DFT results

| Formula | Space group | Theory | Cell volume per atom [Å^3/atom] | experimental value |
|---|---|---|---|---|
| RbAsS2 | R-3m, No. 166 | r2SCAN meta-GGA | 24.4 | - |
| perovskite rubidium manganese fluoride | - | r2SCANh | 15.0 | - |
| BeB3P3O13 | P1, No. 1 | r2SCAN meta-GGA | 10.8 | - |
| LiSnAs | P6_3mc, No. 186 | r2SCAN meta-GGA | 23.7 | - |
| Na2IrH7 | Cmcm, No. 63 | r2SCAN meta-GGA | 10.4 | - |
| MoOs2B | P-6m2 | r2SCAN meta-GGA | 12.6 | - |
| paraelectric antimony sulfoiodide | - | rev-vdW-DF2 | 29.9 | volume = 29.49 Å³/atom (diffraction) |
| stromeyerite (silver copper sulfide) | - | r2SCAN meta-GGA | 18.4 | volume = 17.83 Å³/atom (298 K, diffraction) |